DFT results

DFT (PBEsol) predicts that columbite titanium dioxide has a mean atomic volume of 10.2 Å³/atom. Experimentally, TiO2 (P42/mnm) has a volume of 10.40 Å³/atom (diffraction).
r2SCAN meta-GGA gives Hf₃Ti₃C₄ [P3m1] (at 16 GPa) a change in cell volume of -8.693 %.
DFT-LDA gives ZrTiS₄ [P-3m1] (+1.2% isotropic strain within the (0001) plane) a softest optical mode frequency at q = 0 (negative if unstable) of 39.19 1/cm.
GW (G0W0 from PBE) gives YTlBr4 [Cmmm] a calculated band-gap energy of 4.73 eV.
PET-OMat-S (machine-learned potential) predicts that Fe₄SeTe₃ [P-6m2] has an incompressibility of 31 GPa.
r2SCAN meta-GGA gives NaLi₃H₈N₄ [C2] (at 3 GPa) a calculated direct band gap of 3.732 eV.
DFT (PBEsol) predicts that BaSi [Cmcm] has a density of states N(E) averaged over approximately E_F ± 0.2 eV of 0.362 states/eV per atom.
PBE+D3(BJ) gives WReS₂Se₂ [P3m1] a cell parameter a of 3.182 Å, a length of lattice vector c of 12.48 Å, a theoretical density of 8.982 g/cm3 and a mean nearest-neighbour distance of 2.441 Å.
r2SCAN meta-GGA predicts that Nb2AsP [Cm] has a mean atomic volume of 16.7 Å³/atom.
DFT (PBE) predicts that VCoSi [Pnma] (-0.5% isotropic strain within the (001) plane) has a density of states N(E) averaged over approximately E_F ± 0.4 eV of 0.784 states/eV per atom, a strain energy of 0.749 meV atom⁻¹ and an average in-plane normal stress (+ tensile, − compressive) of -1.907 GPa.
DFT (PBE) predicts that a freestanding sheet of Mo₂ReS₅Se has a cell parameter a of 3.287 Å, a b-axis lattice constant of 16.70 Å, a mean nearest-neighbour distance of 2.411 Å and a distance between the outermost atomic planes of 3.249 Å.
SCAN predicts that Pt2NBr [P-4m2] (remark: doubtful: it includes the strain energy of another functional's geometry) has a ΔH_f of 0.42 eV/atom.
DFT (PBEsol) predicts that AuAl₂Bi₂ [C2/c] (uniaxial strain ε = +0.5% along [001]) has a first-shell Al bond distance (max.) of 2.600 Å and an average strain perpendicular to the loading direction of -0.159 %.
DFT (PBEsol) gives GaAlSb₂ [P-4m2] a G_H of 30.17 GPa, a Young's modulus (Voigt–Reuss–Hill average) of 76.26 GPa, an elastic constant C11 of 99.52 GPa, an elastic constant C12 of 22.15 GPa and an elastic constant C13 of 39.69 GPa.
GW (G0W0 from PBEsol) gives geikielite (magnesium titanate) a calculated band-gap energy of 5.64 eV. Experimentally, MgTiO3 (R-3) has a band gap of 3.7 eV (298 K).
DFT (PBE) predicts that magnesium silicon nitride [R-3m] has a theoretical density of 3.884 g/cm3, a mean nearest-neighbour distance of 1.998 Å, a cell parameter a of 2.849 Å, a length of lattice vector c of 14.67 Å and a min. NN distance for Mg of 2.171 Å. Experiment gives it a = 2.838, c = 14.558 Å (powder). Experiment gives MgSiN2 (Pna21) a density of 3140 kg/m³ (ceramic, 300 K).
PET-OMAD-S (machine-learned potential) gives ZrW₂MoN₄ [P3m1] (+3% axial strain along [11-20] at fixed cross-section) a strain energy of 14.12 meV atom⁻¹ and a σ_uniaxial (tensile > 0) of 13.92 GPa.
vdW-DF2 gives GeBi₃SbTe₇ [P3m1] (remark: doubtful: it includes the strain energy of another functional's geometry) a ΔH_f of -0.13 eV/atom.
PBEsol+U gives Cu3In2ScO6 [P-3m1] a hole effective mass m_h* harmonically averaged over directions of 5.309 m_e, a G_H of 34.86 GPa, a Young's modulus (Voigt–Reuss–Hill average) of 96.16 GPa, an elastic constant C11 of 183.8 GPa and an elastic constant C12 of 74.05 GPa.
DFT (PBEsol) gives K2BrCl [P4/mmm] a theoretical density of 2.859 g/cm3, a mean nearest-neighbour distance of 3.317 Å, a cell parameter a of 5.414 Å, a length of lattice vector c of 3.835 Å and an average of the 8 shortest interatomic distances from the K site of 3.317 Å.
DFT (PBE) predicts that Ta₂Nb₄C₃ [P-3m1] (uniaxial strain ε = -0.75% along [1-100]) has an average strain perpendicular to the loading direction of 0.208 %.
rev-vdW-DF2 gives β-zirconium nitride iodide (-0.5% isotropic strain within the (0001) plane) a hole effective mass m_h* harmonically averaged over directions of 0.630 m_e, a strain energy of 0.703 meV atom⁻¹ and an average in-plane normal stress (+ tensile, − compressive) of -1.069 GPa.
r2SCAN+D3(BJ) gives antifluorite sodium oxide ([001], [110] shear strain component = +3%) an electron effective mass m* of 0.37 m_e.
GFN1-xTB (tight binding) gives In₂GaAlN₄ [Cm] (-1% isotropic strain within the (001) plane) a mean atomic volume of 14.7 Å³/atom.
r2SCAN meta-GGA gives manganese phosphorus trisulfide [C2/m] ([010], [100] shear strain component = +5.4%) a highest spin moment of any atom of 4.248 μB. In the lab, unstrained MnPS3 (C2/m) shows an ordered moment of 4.43 μB (for Mn, by neutron diffraction).
DFT-LDA predicts that CaMn₂SbBi [P3m1] (uniaxial strain ε = +1.6% along [11-20]) (remark: doubtful) has a density of states N(E) averaged over approximately E_F ± 0.2 eV of 0.491 states/eV per atom.
PET-OMAD-S (machine-learned potential) gives HfTaSi₂ [Cmmm] a softest optical mode frequency at q = 0 (negative if unstable) of -51.02 1/cm.
DFT (PBEsol) predicts that Cs3Rb2Cl5 [P4/mmm] (remark: doubtful) has a hole effective mass m_h* harmonically averaged over directions of 1.736 m_e.
DFT (PBEsol) gives hexagonal gallium nitride (+0.8% isotropic strain within the (11-20) plane) an out-of-plane strain ε_⊥ for the (11-20) orientation of -0.492 %.
DFT (PBE) predicts that GeSiO₄ [I-4] has a calculated band-gap energy of 5.10 eV.
DFT (PBE) predicts that Hf2TiCN2 [Imm2] has a ΔH_f of -1.52 eV/atom.
PET-MAD-S 1.6 (machine-learned potential) predicts that ZrTa₂C₃ [C2/m] (ordered, space group C2/m, 44% unlike pairs) has a relative energy vs. the C2/m ordering with 50% heteroatomic pairs of -10.42 meV atom⁻¹.